## Si4C3Ge [Cm]
DFT-PBE results
DOS near E_F (about ±0.2 eV): 0.145 states/eV per atom

## CoTi [Pm-3m]
EAM (force field) results
K_0: 129 GPa
lab value: bulk modulus = 154 GPa

## AuAg2Bi2 [Cmce]
DFT (r2SCAN) results
DOS near E_F (about ±0.2 eV): 0.419 states/eV per atom

## Rb2S3 [Cmc21]
DFT (r2SCAN) results
harmonic average of the effective mass of holes over crystal directions: 3.237 m0

## BaCaHf2O6 [Pmm2]
DFT-PBEsol results
calculated smallest direct gap: 3.756 eV

## Zn2SnSiO6 [R3], ε_biax = +1.2% in the (0001) plane
DFT-PBEsol results
cell volume per atom: 10.3 Å³/atom

## BaFeInF7 [C2/c]
DFT (r2SCAN) results
magnetization M: 0.40 μB per atom

## WMoS2Se2, freestanding sheet, +0.8% uniaxial strain along the shortest lattice vector
hybrid DFT (HSE06) results
electron affinity: 3.93 eV